Q: What does r2SCAN meta-GGA give for Al2AuRbTe4 (P-1)?
A: The formation energy is -0.62 eV/atom.

Task: estimate the HSE06 hybrid DFT result for Zn5CdSe3S3 (Pmc21).
Answer: formation energy -0.88 eV/atom

Task: estimate the HSE06 hybrid DFT result for ZnGeAs2 (zinc germanium arsenide) (P-42c).
Answer: formation energy -0.21 eV/atom
In the lab, ZnGeAs2 (I-42d) shows a formation enthalpy of -73.2 kJ/mol.

Task: estimate the r2SCAN meta-GGA result for Hg3Cd3In (I4mm).
Answer: formation energy 0.01 eV/atom

Task: estimate the r2SCAN+U result for Ir2MnO4 (Fd-3m).
Answer: formation energy -1.04 eV/atom

Task: estimate the r2SCAN meta-GGA result for Sc2CN (R-3m).
Answer: formation energy -1.19 eV/atom

Q: What does r2SCAN+rVV10 give for ZnPrCsS3 (Cmcm)?
A: The formation energy is -1.73 eV/atom.

Q: What does r2SCAN meta-GGA give for Au9PtY4Ca (I4mm)?
A: The formation energy is -0.89 eV/atom.

Q: What does r2SCAN meta-GGA give for SiB4P3 (P-43m)?
A: The formation energy is -0.24 eV/atom.

Task: estimate the r2SCAN+rVV10 result for SnGeF6 (R-3).
Answer: formation energy -2.60 eV/atom

Task: estimate the HSE06 hybrid DFT result for SiS2 (silicon disulfide) (P42/nmc).
Answer: formation energy -0.72 eV/atom
Experiment gives SiS2 (Ibam) a formation enthalpy of -250 kJ/mol (298 K, thermochemical tables).

Q: What does DFT (PBEsol) give for NbTeSe (Imm2)?
A: The formation energy is -0.64 eV/atom.

Q: What does rev-vdW-DF2 give for Bi2AlRh3 (P-62m)?
A: The formation energy is -0.12 eV/atom.

Q: What does r2SCAN meta-GGA give for SnGe (R-3m)?
A: The formation energy is 0.03 eV/atom.

Q: What does r2SCAN+rVV10 give for PtBa (P63/mmc)?
A: The formation energy is -0.85 eV/atom.

Task: estimate the r2SCAN meta-GGA result for TiNi7Li3O11 (P1).
Answer: formation energy -1.68 eV/atom

Task: estimate the r2SCAN+U result for NiCr2O7 (P21/c).
Answer: formation energy -1.55 eV/atom

Q: What does r2SCAN meta-GGA give for baddeleyite-type NbON (P21/c)?
A: The formation energy is -1.99 eV/atom.

Task: estimate the r2SCAN meta-GGA result for CuAgO3 (Cc).
Answer: formation energy -0.29 eV/atom

Q: What does r2SCAN+rVV10 give for ZnSb2 (Pna21)?
A: The formation energy is -0.04 eV/atom.

Task: estimate the r2SCAN+U+rVV10 result for Mg3CuO4 (P4122).
Answer: formation energy -2.46 eV/atom

Q: What does DFT (PBEsol) give for Ru4TaHfSc2 (P4/mmm)?
A: The formation energy is -0.65 eV/atom.

Q: What does rev-vdW-DF2 give for SnNH3ICl (P1)?
A: The formation energy is -0.58 eV/atom.

Q: What does r2SCAN meta-GGA give for Cu3SrO4 (Pm-3n)?
A: The formation energy is -1.29 eV/atom.

Q: What does r2SCAN+rVV10 give for AgSbSe (Pnma)?
A: The formation energy is -0.09 eV/atom.

Task: estimate the r2SCAN meta-GGA result for RhGeTe (Pbca).
Answer: formation energy -0.52 eV/atom

Q: What does r2SCANh give for HgAg2SiTe4 (I-42m)?
A: The formation energy is -0.17 eV/atom.

Task: estimate the r2SCAN meta-GGA result for MoW2Ta3N4 (Amm2).
Answer: formation energy -0.80 eV/atom

Task: estimate the r2SCAN meta-GGA result for La2GeS (R-3m).
Answer: formation energy -1.71 eV/atom

Task: estimate the r2SCAN+rVV10 result for ScGeTe3 (R-3).
Answer: formation energy -0.77 eV/atom

Q: What does r2SCAN+U give for BaFe2O4 (barium monoferrite) (Cmc21)?
A: The formation energy is -2.17 eV/atom.

Task: estimate the r2SCAN meta-GGA result for SnAl3CsSb2 (Ama2).
Answer: formation energy -0.25 eV/atom